DFT results

spinel CuCr2Se4 by r²SCAN -> bulk elastic modulus 80 GPa [experiment: bulk modulus 82 GPa (powder, 300 K, diamond-cell X-ray diffraction in helium)]
TiCoIrGa (F-43m, cubic) by r²SCAN -> bulk elastic modulus 211 GPa
Al4SbAs3 (P-43m, cubic) by r2SCAN+rVV10 -> bulk elastic modulus 71 GPa
NbV2Se4 (C2/m) by r²SCAN -> bulk elastic modulus 73 GPa
Ca2Pt5Si2 (P4/mmm, tetragonal) by r²SCAN -> bulk elastic modulus 143 GPa
Sc2AsS (R-3m, rhombohedral) by r²SCAN -> bulk elastic modulus 96 GPa
Zn2CoF6 (R3) by r2SCAN+U -> bulk elastic modulus 68 GPa
RbCdB3O6 (C2/c, monoclinic) by r²SCAN -> bulk elastic modulus 45 GPa
LaMn2Si2 (I4/mmm) by r²SCAN -> bulk elastic modulus 87 GPa
Yb2AlSi2 (P4/mbm, tetragonal) by r²SCAN -> bulk elastic modulus 76 GPa
Ta10W (C2/m, monoclinic) by r²SCAN -> bulk elastic modulus 211 GPa
sodalite-type Mg4P6N12S by r²SCAN -> bulk elastic modulus 153 GPa